formula	symmetry	case	method	remark	result	lab value
Zr2PtZn	P4mm	-	LAK	-	near-Fermi-level density of states (DOS, window half-width ≈ 0.2 eV) 0.574 states/eV per atom; mean Fermi velocity ⟨v_F⟩ 4.277 10⁵ m/s	-
SnSi2S6	C2	-	DFT (PBE)	-	density 2.765 g/cm3; mean nearest-neighbor separation 2.179 Å; lattice parameter a 11.00 Å; lattice constant b 5.739 Å; c 6.987 Å; β (conventional cell) 91.89 degrees	-
Hf3TiO8	P-4m2	-	WC	-	effective mass of electrons 1.19 mₑ	-
VTaGe2	R-3m	on the lattice of VTaSi2	DFT (PBE)	-	near-Fermi-level density of states (DOS, window half-width ≈ 0.2 eV) 0.841 states/eV per atom; mean Fermi velocity ⟨v_F⟩ 3.097 10⁵ m/s	-
InScO3	R3c	-	MACE-MPA-0 (machine-learned potential)	-	bulk modulus B 162 GPa	-
ScInAl2N4	P2/m	-	revPBE	doubtful	harmonic average of the effective mass of holes over crystal directions 0.558 mₑ	-
Zn8S7Se	P3m1	+0.75% biaxial strain in the (0001) plane	DFT (PBE)	-	theoretical band gap 1.49 eV	-
Ru4GeSi3	R3	-	DFT (PBEsol)	-	lowest zone-center optical phonon frequency (negative if imaginary) 149.2 cm-1	-
CdZnSe2	R3m	-	DFT (r2SCAN)	without LO-TO splitting	maximum zone-center phonon frequency (no LO-TO splitting) 210 cm-1	-
rock salt tin telluride	Fm-3m	-	DFT (PBEsol)	-	density 6.584 g/cm3; mean nearest-neighbor separation 3.143 Å; lattice parameter a 6.287 Å; ⟨d⟩ from the Sn site to its 6 NNs 3.143 Å	density = 6.44 g/cm³ (rock salt, 300 K), a = 6.33 Å (rock-salt, 300 K)
GaAl3O6	R3	+3% shear strain between [11-20] and [1-100]	HSE06@PBE	doubtful: the step to a band edge, which was taken from another method's bands, may not hold here	theoretical band gap 6.61 eV	GaAl3O6 (alloy, R-3c): band gap = 7.88 eV (film, XPS energy-loss onset)
BeZnS2	P3m1	-1.5% biaxial strain in the (0001) plane	DFT (PBE)	-	atomic volume 16.9 A^3/atom	-
Ga2Al3N4As	Imm2	-	rVV10	-	near-Fermi-level density of states (DOS, window half-width ≈ 0.2 eV) 0.109 states/eV per atom	-
ScGaO3	R32	R32 order with 75% unlike pairs	DFT (PBEsol)	-	energy difference ΔE with respect to the R3c ordered configuration 13.06 meV/atom	-
silicon	-	-	GW (G₀W₀@PBE)	-	theoretical smallest valence-to-conduction band gap at the same k-point 3.166 eV	smallest direct gap = 3.4 eV (298 K, at Γ)
Mg2CdZnS4	P4mm	-	MACE-MPA-0 (machine-learned potential)	-	lowest zone-center optical phonon frequency (negative if imaginary) -64.78 cm-1	-